1. LaBi2O4Cl (P4/mmm): r2SCAN+rVV10 calculated band gap 1.61 eV [measured: LaBi2O4Cl (P21/c): band gap = 2.79 eV (powder, optical absorption edge)]
2. (1 3 1)-oriented Li6Sr5 surface (#65): PBEsol surface energy γ 0.42 J/m^2